Simulation summary

When a tetragonal intermetallic CoNi2Al2(001) slab (I4/mmm) (7.2 Å film) is calculated with HISS, the computed band gap is 0.00 eV. We ran HSE on a rhombohedral ScZrPSe(11-20) slab (R3m) (5.5 Å film) and found that its computed band gap is 0.00 eV. When CrRhAs (P-62m) is measured, the band gap is 0 eV (a metal, no gap). When hexagonal CrRhAs (chromium rhodium arsenide) (P-62m) is calculated with PBEsol+DMFT (remark: not the ground state), the computed band gap is 0.00 eV. When a monoclinic Hg3SSe2(010) slab (Cc) (19.3 Å film) is calculated with HSE, the computed band gap is 0.64 eV. When a hexagonal intermetallic CaPt2In(10-10) slab (P6_3/mmc) (7.9 Å film) is calculated with HSE, the computed band gap is 0.00 eV. When the (001) surface of La2HfZrPt2 (Ibam) (4.7 Å film) is calculated with HISS, the computed band gap is 0.00 eV. We ran HSE on orthorhombic Al8SiCN4S2 (Amm2) and found that its computed band gap is 0.00 eV. We ran r2SCAN+rVV10 on cubic Mn4GeS8 (F-43m) and found that its computed band gap is 0.00 eV. When a (100) film of RuAl8 (about 13 Å thick ({110} on the underlying cubic axes), with Ti for the outermost Al) is calculated with HISS, the computed band gap is 0.00 eV. We ran HSE on monoclinic Sr4CdCuP2As2 (Cm) and found that its computed band gap is 0.00 eV. Experiment gives Mg2GeO4 (spinel, Fd-3m) an optical gap of 5.1 eV (film, spectroscopic ellipsometry). We ran r²SCAN on an orthorhombic Mg2GeO4(001) slab (Fddd) (8.1 Å film) and found that its computed band gap is 3.54 eV. We ran optB88-vdW on the (100) surface of TiTaCu (P4/nmm) (4.8 Å film) and found that its computed band gap is 0.00 eV. We ran HSEsol on monoclinic Ca3YHf2As6 (calcium yttrium hafnium arsenide) (C2/m) and found that its computed band gap is 0.00 eV. We ran r2SCAN+D3(BJ) on tetragonal intermetallic Ca5PdAg4 (P4/mmm) and found that its computed band gap is 0.00 eV. When monoclinic Cu2HgSnSeTe3 (Cm) is calculated with r²SCAN, the computed band gap is 0.00 eV. We ran HSE on the (110) surface of WFePt2 (P4/mmm) (3.8 Å film) and found that its computed band gap is 0.00 eV. When LiSiGeAs3 (Cc) is calculated with HSE, the computed band gap is 0.45 eV. We ran HSE on a tetragonal intermetallic LaCu2(110) slab (I4_1/amd) (12.7 Å film) and found that its computed band gap is 0.00 eV. When the (100) surface of SrMg2PtSi (I4mm) (4.4 Å film) is calculated with r2SCAN+D3(BJ), the computed band gap is 0.00 eV. We ran HSE on the (10-11) surface plane of trigonal Mg2PbF6 (magnesium lead fluoride) (P-31m) (10.3 Å film) and found that its computed band gap is 6.34 eV. We ran HISS on orthorhombic intermetallic MgScZr2 (Pmm2) and found that its computed band gap is 0.00 eV. In the lab, bulk PdPb2 (I4/mcm) shows a band gap of 0 eV (a metal, no gap). We ran HISS on the (100) surface of PdPb2 (I4/mcm) (17.2 Å film) and found that its computed band gap is 0.00 eV. We ran CAM-B3LYP on tetragonal YNbSe4 (yttrium niobium selenide) (I4_1/a) and found that its computed band gap is 3.73 eV. When a (110) surface slab of intermetallic ScAuAg (about 7 Å thick) is calculated with WC, the computed band gap is 0.00 eV.